Computed values

## Na3GeTe3 (P21/c)
r2SCANh results
formation energy from the elements: -0.8 eV/atom

## baddeleyite (O2Zr)
r2SCAN+rVV10 results
formation energy from the elements: -3.8 eV/atom
experiment: formation enthalpy = -1100.6 kJ/mol (baddeleyite)

## Na4PbBi3 (Pmma)
r2SCAN+rVV10 results
formation energy from the elements: -0.3 eV/atom

## rhombohedral Bi2Te3 (R-3m)
r2SCAN+rVV10 results
formation energy from the elements: -0.3 eV/atom
experiment: formation enthalpy = -77.4 kJ/mol (298 K)

## Ag3SnTe3 (R-3)
r2SCAN results
formation energy from the elements: -0.1 eV/atom

## cubic Laves phase LaAl2 (Fd-3m)
r2SCAN results
formation energy from the elements: -0.5 eV/atom
experiment: formation enthalpy = -36 kcal/mol (298 K)

## In4Pt3 (R-3m)
r2SCAN results
formation energy from the elements: -0.5 eV/atom

## Sc3Se3Te (I4_132)
r2SCAN results
formation energy from the elements: -1.8 eV/atom

## Ga4O9Sr3 (P-1)
r2SCAN+rVV10 results
formation energy from the elements: -2.6 eV/atom

## Rh3Bi2S2 (C2/m)
r2SCAN results
formation energy from the elements: -0.4 eV/atom

## AsKTe2 (C2)
r2SCAN+rVV10 results
formation energy from the elements: -0.5 eV/atom

## Pr2Pt4Al3 (Cmce)
r2SCAN results
formation energy from the elements: -1.2 eV/atom

## AuOY3 (Pnma)
r2SCAN+rVV10 results
formation energy from the elements: -1.7 eV/atom

## CuHgInTe3 (Cm)
r2SCAN results
formation energy from the elements: -0.3 eV/atom

## Au4Ta (I4/m)
r2SCAN results
formation energy from the elements: 0.0 eV/atom

## BMg3N3 (P6_3cm), non-spin-polarized
r2SCAN results
formation energy from the elements: -1.0 eV/atom

## Mn3O4Rb2 (Ibam)
r2SCAN results
formation energy from the elements: -1.7 eV/atom

## As3Bi4Se (Pm)
r2SCAN+rVV10 results
formation energy from the elements: -0.1 eV/atom

## AlIrU (P-62m)
r2SCAN results
formation energy from the elements: -0.8 eV/atom

## Al16Hf6Os7 (Fm-3m)
r2SCAN results
formation energy from the elements: -0.6 eV/atom

## In3Te2Se2 (C2/m)
rev-vdW-DF2 results
formation energy from the elements: -0.4 eV/atom

## KCo2As2 (I4/mmm)
r2SCAN+rVV10 results
formation energy from the elements: -0.4 eV/atom

## Co4La8Sr (I4/m)
r2SCAN results
formation energy from the elements: 0.0 eV/atom

## KS8Zr5 (C2/m)
r2SCAN results
formation energy from the elements: -1.8 eV/atom

## Ca2Nb2O7 (C2/m)
r2SCAN results
formation energy from the elements: -3.2 eV/atom
experiment: Ca2Nb2O7 (P21): formation enthalpy = -3346 kJ/mol (298.15 K)

## δ-Ni2Si
r2SCAN results
formation energy from the elements: -0.5 eV/atom
experiment: formation enthalpy = -33.6 kcal/mol (δ, orthorhombic)

## La4Sn3 (I-43d)
HSE06 results
formation energy from the elements: -0.9 eV/atom

## O7Ra3Ru (P4/mbm)
r2SCAN results
formation energy from the elements: -1.9 eV/atom

## O4Sn3Sr (P-62c)
HSE06 results
formation energy from the elements: -1.7 eV/atom

## Al3Ba3P5 (R-3c)
r2SCAN+rVV10 results
formation energy from the elements: -1.1 eV/atom

## NaS8Sn4 (C2/m)
r2SCAN+rVV10 results
formation energy from the elements: -0.6 eV/atom

## BiScO4 (P2/c)
HSEsol results
formation energy from the elements: -2.1 eV/atom